Calculated properties

Task: estimate the SevenNet-l3i5 (machine-learned potential) result for Pb substituting for Mg in MgSc3Au2 (Pmc21) (1 in 4).
Answer: substitutional energy 0.02 eV

Task: estimate the DFT (r2SCAN) result for Ga substituting for Al in AlF3 (Pm-3m) (1 in 16).
Answer: substitutional energy 4.08 eV

Task: estimate the rev-vdW-DF2 result for Mg2Ir3Sb(10-10) (No. 164) (15.3 Å film) (remark: doubtful: it includes the strain energy of another functional's geometry).
Answer: specific surface energy 1.61 J m⁻²

Q: What does r²SCAN+SOC give for the (100) surface of Np (P4/nmm) (11.4 Å film)?
A: The N(E) within ~0.2 eV of E_F is 2.657 states/eV per atom.

Q: What does HSEsol give for Pt5Pd3 (P4/mmm)?
A: The calculated electronic band gap is 0.00 eV.

Task: estimate the DFT (r2SCAN) result for Co2B (No. 140).
Answer: volume 8.6 Å^3/atom
In experiments on it, the volume is 8.85 Å³/atom (diffraction).

Task: estimate the BEEF-vdW result for Hg2OCl (No. 2).
Answer: calculated widest gap in the density of states around E_F 1.840 eV and calculated HOMO-LUMO gap 1.840 eV

Task: estimate the BLYP result for a (100) slab of Fe2Pd3Ni (about 12 Å thick ({112} on the underlying tetragonal axes), with Ru for the outermost Fe).
Answer: E_vac − E_F 3.90 eV

Task: estimate the DFT-PBEsol result for Cd replacing Si in C54 TiSi2 (No. 70) (3.12% Cd).
Answer: N(E) within ~0.4 eV of E_F 0.405 states/eV per atom

Q: What does DFT-PBEsol give for Pt replacing Mn in MnGa4 (No. 229) (1 in 8)?
A: The N(E) within ~0.4 eV of E_F is 0.478 states/eV per atom, the degree of spin polarisation around E_F is 15.11 % and the largest single-site spin moment (m_max) is 1.192 Bohr magnetons.

Q: What does DFT (r2SCAN) give for PbTi3O7 (No. 11)?
A: The lattice parameter a is 6.609 Å, the lattice constant b is 3.805 Å and the cell length c is 10.76 Å.

Task: estimate the r²SCAN+SOC result for Ta2NbMo3 (P4/mmm) (remark: doubtful: it includes the strain energy of another functional's geometry).
Answer: formation energy -0.18 eV/atom

Task: estimate the r²SCAN+D3(BJ) result for Sn replacing Al in CuAlSTe (No. 24) (1 in 8).
Answer: calculated widest gap in the density of states around E_F 0.328 eV and calculated HOMO-LUMO gap 0.000 eV

Q: What does hybrid DFT (HSE06) give for La2AgAuGa4 (Amm2)?
A: The compression modulus is 76 GPa.

Q: What does N12 give for Na replacing Ca in CaAgCu4 (No. 216) (1 in 4)?
A: The substitutional energy is 1.19 eV.

Task: estimate the DFT-PBEsol result for Ag3AsS4 (No. 31).
Answer: optical absorption threshold at 10 per micron 1.462 eV, reflectance (589 nm) 27.70 %, optical constant n at 589 nm 3.070, 589 nm extinction coefficient 0.648, optical constant n at 193 nm 2.264 and 193 nm extinction coefficient 1.376

Q: What does hybrid DFT (HSE06) give for FeCo3Ge (Cmcm)?
A: The calculated electronic band gap is 0.00 eV.

Q: What does DFT-PBEsol give for Ti2ZnGe3(010) (No. 38) (9.1 Å film)?
A: The N(E) within ~0.2 eV of E_F is 0.809 states/eV per atom.

Q: What does SOGGA give for Sn replacing Ge in Sc2Ge (No. 129) (1 in 8)?
A: The N(E) within ~0.4 eV of E_F is 0.921 states/eV per atom.

Q: What does hybrid DFT (HSE06) give for Ti2Ni2AlBi (No. 122)?
A: The calculated widest gap in the density of states around E_F is 0.684 eV and the calculated HOMO-LUMO gap is 0.684 eV.

Q: What does DFT-PBEsol give for PtAl4Si(10-10) (No. 166) (6.1 Å film)?
A: The N(E) within ~0.2 eV of E_F is 0.344 states/eV per atom.

Q: What does DFT-PBEsol give for Co5GaAl4 (No. 123)?
A: The lattice parameter a is 2.828 Å, the cell length c is 14.11 Å, the density is 6.950 g/cc, the average nearest-neighbor distance is 2.445 Å and the shortest nearest-neighbor distance is 2.443 Å.

Q: What does DFT (LDA) give for Ni9Sn2Sb (P4/mmm)?
A: The N(E) within ~0.4 eV of E_F is 0.597 states/eV per atom.

Q: What does DFT (r2SCAN) give for La2Ni2Sn(100) (No. 127) (3.7 Å film)?
A: The average nearest-neighbor distance is 2.510 Å, the geometric slab thickness excluding atomic radii is 2.781 Å and the shortest nearest-neighbor distance is 2.391 Å.